Q: What does DFT (r2SCAN) give for Pd substituting for Ir in Y3Ir2RhZn3 (space group P-62m) (16.7% Pd)?
A: The near-Fermi-level density of states (DOS, window half-width ≈ 0.4 eV) is 0.497 states/eV per atom.

Q: What does rVV10 give for Bi(Te) in trigonal HfSTe (space group P-3m1, no. 164) (1 out of 8)?
A: The near-Fermi-level density of states (DOS, window half-width ≈ 0.4 eV) is 0.348 states/eV per atom.

Q: What does DFT (PBEsol) give for neutral Ru(Ir) in rhombohedral ruthenium iridium oxide RuIr₃O₈ (space group R-3, no. 148) (calculated in a cell of 24 atoms)?
A: The near-Fermi-level density of states (DOS, window half-width ≈ 0.4 eV) is 0.583 states/eV per atom.

Task: estimate the DFT (PBEsol) result for LaCrCl2F4 (space group I4/mmm).
Answer: magnetic moment 0.4 μ_B/atom

Q: What does DFT (r2SCAN) give for As(Si) in hexagonal Nb₄AlSiC₂ (space group P-6m2, no. 187) (1 out of 4)?
A: The unit-cell parameter a is 3.186 Å, the unit-cell edge length c is 13.02 Å, the average distance from the dopant site to its 6 nearest neighbors is 2.648 Å and the relative change in mean atomic volume is 0.529 %.

Q: What does HISS give for the (010) face of orthorhombic ordered Sn₀.₂₅Si₀.₂₅Ge₀.₅ (space group Pmc2₁, no. 26) (14.2-Å-thick slab passivated with hydrogen)?
A: The calculated lowest direct band-gap energy E_dir is 1.189 eV.

Task: estimate the DFT (LDA) result for substitutional vanadium on the Ti site (11-fold site) in orthorhombic titanium silicide Ti₂Si₃ (space group Fmmm, no. 69) (1 out of 12).
Answer: near-Fermi-level density of states (DOS, window half-width ≈ 0.4 eV) 0.408 states/eV per atom

Q: What does BEEF-vdW give for a two-dimensional crystal of monoclinic BiSb₂GaTe₆ (space group Cm, no. 8) (2 ML)?
A: The electron affinity χ is 4.5 eV.

Q: What does hybrid DFT (HSE06) give for the (11-20) surface of Na3SmBr6 (space group R-3) (3.7 Å film) (remark: doubtful: this k-mesh is coarse for a metal)?
A: The ionization potential is 7.4 eV.

Task: estimate the DFT (PBEsol) result for HfTaV (space group P3m1).
Answer: near-Fermi-level density of states (DOS, window half-width ≈ 0.4 eV) 1.407 states/eV per atom, near-EF spin polarization -6.24 % and highest spin moment of any atom 0.381 μ_B

Task: estimate the optPBE-vdW result for Al substituting for Mo in alpha-MoB2 (space group P6/mmm) (1 in 8).
Answer: near-Fermi-level density of states (DOS, window half-width ≈ 0.4 eV) 0.451 states/eV per atom

Task: estimate the DFT (r2SCAN) result for neutral V(Al) in hexagonal Mg-Co-Al compound Mg₂CoAl₃ (space group P6₃/mmc, no. 194) (supercell size: 36 atoms, reference: pure elements).
Answer: defect formation enthalpy ΔHf 1.3 eV

Q: What does r2SCAN-L give for a (110)-oriented film of MgGeO₃ (roughly 8 Å in thickness, outermost O sites occupied by Se)?
A: The ionization potential is 4.9 eV.

Q: What does HISS give for As(Se) in monoclinic Ag₂CdSiS₃Se (space group Cm, no. 8) (1 out of 4)?
A: The calculated electronic gap between occupied and empty levels is 1.276 eV, the total magnetic moment per cell is 1 μ_B and the highest spin moment of any atom is 0.324 μ_B.

Task: estimate the hybrid DFT (HSE06) result for the (110) face of tetragonal Fe-Co-Pt compound FeCo₂Pt (space group P4mm, no. 99) (film thickness 5.6 Å).
Answer: near-Fermi-level density of states (DOS, window half-width ≈ 0.2 eV) 0.276 states/eV per atom, near-EF spin polarization -14.99 % and highest spin moment of any atom 3.387 μ_B

Q: What does DFT (PBEsol) give for Rh4InSe8 (space group F-43m)?
A: The E_f is -0.4 eV/atom.

Task: estimate the AM05 result for P(C) (site 1 of 5) in rhombohedral WSi₄C₅ (space group R3m, no. 160) (P doping level: 20%) (remark: doubtful: the average over energy may be far from the value at the Fermi level itself, and can even change the other way).
Answer: near-Fermi-level density of states (DOS, window half-width ≈ 0.4 eV) 0.187 states/eV per atom

Task: estimate the r2SCAN+rVV10 result for Li substituting for Ag in AgAsO3 (space group R-3) (1 in 8).
Answer: substitutional energy -3.2 eV

Q: What does DFT (LDA) give for Br(Se) in triclinic Y₆P₃TeSe₂ (space group P-1, no. 2) (1 out of 6)?
A: The near-Fermi-level density of states (DOS, window half-width ≈ 0.4 eV) is 0.349 states/eV per atom.

Task: estimate the DFT (r2SCAN) result for monoclinic strontium vanadium oxide SrV₂O₆ (space group C2/m, no. 12).
Answer: average distance from V to its 5 nearest neighbors 1.845 Å

Q: What does rev-vdW-DF2 give for monoclinic tantalum cobalt telluride TaCo₂Te₃ (space group P2₁/m, no. 11)?
A: The volume is 22 Å³ per atom.

Task: estimate the DFT (r2SCAN) result for a (110) film of Ta8Rh (about 14 Å thick, with Nb for the outermost Ta).
Answer: vacuum work function 4.6 eV

Task: estimate the hybrid DFT (HSE06) result for neutral V(Sn) (5-fold site) in orthorhombic Au-In-Sn compound Au₆InSn₃ (space group Cmc2₁, no. 36) (supercell size: 40 atoms, reference: pure elements) (remark: doubtful: it includes the strain energy of another functional's geometry).
Answer: defect formation enthalpy ΔHf 0.6 eV

Q: What does PBEsol+DMFT give for Cu(Ni) in cubic Zr-Fe-Ni compound ZrFeNi₄ (space group F-43m, no. 216) (1 out of 16)?
A: The maximum PM-phase persistent d-shell moment is 2.601 μ_B and the maximum equal-time d-shell moment is 2.764 μ_B.

Q: What does DFT (r2SCAN) give for Cd substituting for Ag in AuAgIn4 (space group P4/mmm) (1 in 4) (remark: doubtful)?
A: The near-Fermi-level density of states (DOS, window half-width ≈ 0.4 eV) is 0.325 states/eV per atom.

Q: What does WC give for the (010) face of monoclinic V-Pd compound V₅Pd (space group C2/m, no. 12) (film thickness 9.1 Å) (remark: doubtful: it includes the strain energy of another functional's geometry)?
A: The E_surf is 3.0 J/m2.

Task: estimate the r2SCAN+SOC result for rhombohedral platinum bismuth selenide PtBi₂Se (space group R-3m, no. 166).
Answer: near-Fermi-level density of states (DOS, window half-width ≈ 0.2 eV) 0.476 states/eV per atom and mean magnitude of the group velocity on the Fermi surface 8.074 10⁵ m/s

Q: What does DFT (PBEsol) give for tetragonal Ta-Ru-Al compound TaRu₃Al₂ (space group P4/mmm, no. 123)?
A: The single-crystal elastic constant C33 is 406.4 GPa, the single-crystal elastic constant C44 is 108.0 GPa, the VRH Poisson's ratio is 0.277, the longitudinal sound velocity vl (polycrystalline) is 6.152 km s⁻¹, the aggregate shear-wave velocity VS is 3.415 km s⁻¹ and the Debye temperature from elastic constants is 469.6 K.

Q: What does r2SCAN+rVV10 give for tetragonal barium cobalt silicide BaCoSi (space group P4/nmm, no. 129)?
A: The magnetic moment is 0.1 μ_B/atom.

Task: estimate the WC result for a (001)-oriented film of Cu-Al compound Cu₂Al (roughly 11 Å in thickness, outermost Al sites occupied by Sn).
Answer: near-Fermi-level density of states (DOS, window half-width ≈ 0.2 eV) 0.323 states/eV per atom

Task: estimate the DFT (PBEsol) result for neutral V(Cu) in tetragonal Zr-Pt-Cu compound Zr₄PtCu (space group P4/mmm, no. 123) (calculated in a cell of 24 atoms).
Answer: near-Fermi-level density of states (DOS, window half-width ≈ 0.4 eV) 0.762 states/eV per atom

In the lab, undoped GaTaO4 (P2/c) shows a band gap of 4.61 eV (powder, diffuse reflectance).
Q: What does hybrid DFT (HSE06) give for Ni(Ta) in wolframite-type GaTaO₄ (space group P2/c, no. 13) (1 out of 4)?
A: The calculated largest Eg near the Fermi energy is 2.235 eV, the calculated electronic gap between occupied and empty levels is 0.328 eV, the total magnetic moment per cell is 1 μ_B and the highest spin moment of any atom is 0.402 μ_B.